First-principles data

As measured, CsCl (Pm-3m) has a band gap of 8.2 eV. α-cesium chloride was studied in GW (G₀W₀@PBE), where its calculated band-gap energy equals 7.9 eV.

Within DFT-PBEsol, AgNi [P4/mmm] (+1.2% uniaxial strain along [001]) is found to have a net magnetization of 0.1 μ_B/atom.

Within PBE+D3(BJ), InGa2AlO6 [R3] (-0.75% uniaxial strain along [1-100]) (remark: doubtful) is found to have an orientationally averaged effective hole mass (harmonic average) of 1.652 m₀.

Ni3O2F4 [Pmn21] was studied in PET-OMat-S (machine-learned potential) (remark: not the ground state; without LO-TO splitting), where its top zone-centre optical mode equals 535 1/cm.

Within revPBE, ordered Hf0.5Zr0.5O2 [No. 115] is found to have a calculated band-gap energy of 4.3 eV.

As measured, unstrained GaN (P63mc) has a volume of 11.52 Å³/atom (diffraction). hexagonal gallium nitride ((11-20) in-plane biaxial strain of -1.5%) was studied in DFT-PBEsol, where its average volume per atom equals 11 A^3/atom.

YGaN2 [P3m1] was studied in DFT (LDA), where its electron band mass equals 0.15 m₀.

ordered Ge0.5Si0.5O2 [No. 5] (uniaxial strain ∥ [001]: -4.5%, transverse dimensions constant) was studied in HSE06@PBE, where its calculated band-gap energy equals 6.2 eV.

Within DFT-PBEsol, CdSnO3 (cadmium metastannate) [No. 155] (remark: doubtful: it includes the strain energy of another functional's geometry) is found to have a formation enthalpy of -1.5 eV atom⁻¹.

GeBiTe2 [No. 166] was studied in PET-OMAD-S (machine-learned potential) (remark: doubtful: it relaxed to a cell whose proportions differ from the given one's by over 8%), where its average volume per atom equals 29 A^3/atom.

Within rev-vdW-DF2, hexagonal GeSb2Te4 [R-3m] is found to have an average volume per atom of 31 A^3/atom.

Experimentally, WTe2 (Pmn21) has a density of 9.43 g/cm³. 2H-WTe2 [P63/mmc] was studied in rev-vdW-DF2, where its mass density equals 9.541 g/cm3, its mean nearest-neighbour distance equals 2.737 Å, its lattice parameter a equals 3.536 Å, its cell parameter along the c axis equals 14.11 Å and its ⟨d⟩ from the Te site to its 3 NNs equals 2.737 Å.

MnOTe [No. 44] (ε_biax = +2% in the (001) plane, all other strains zero) was studied in MACE-MPA-0 (machine-learned potential) (remark: doubtful), where its strain-induced change in total energy equals 3.344 meV/atom and its mean biaxial stress (tension positive) equals 1.156 GPa.

CsScI4 [No. 65] was studied in DFT-PBEsol, where its average volume per atom equals 49 A^3/atom.

Within DFT-PBEsol, ordered Ba0.5Ca0.5TiO3 [No. 123] ((001) in-plane biaxial strain of +0.5%) is found to have a calculated minimum vertical band gap of 2.064 eV.

Within PET-OMat-S (machine-learned potential), ZrWO5 [No. 6] (remark: without LO-TO splitting) is found to have a top zone-centre optical mode of 848 1/cm.

Within DFT-PBEsol, VTaO4 [No. 65] is found to have an average volume per atom of 11 A^3/atom.

When InTaO4 (P2/c) is measured, the highest zone-centre phonon is 829 cm⁻¹ (powder, Raman scattering). Within DFT-PBE, InTaO4 [Cmmm] (remark: without LO-TO splitting) is found to have a top zone-centre optical mode of 771 1/cm.

Within DFT-PBEsol, Sr2ZrRuO6 [No. 12] is found to have an average volume per atom of 13 A^3/atom.

HfSi3C4 [No. 156] was studied in RPBE, where its orientationally averaged effective hole mass (harmonic average) equals 0.398 m₀.

Within DFT-PBE, CaCu5-type lanthanum pentanickel is found to have a DOS within ~0.2 eV of EF of 1.075 states/eV per atom, a degree of spin polarisation around EF of -14.73 % and a largest local magnetic moment (spin contribution) of 0.248 μ_B.

Ag4CuNiSn2 [No. 6] ((010) in-plane biaxial strain of -1.2%) was studied in PET-OMat-S (machine-learned potential), where its average volume per atom equals 17 A^3/atom.

Within DFT-PBE, InGa3Al2N6 [No. 8] ((001) in-plane biaxial strain of +0.5%) is found to have a calculated minimum vertical band gap of 1.662 eV.

Li2PTaO6 [No. 146] was studied in DFT-PBE, where its average volume per atom equals 10 A^3/atom.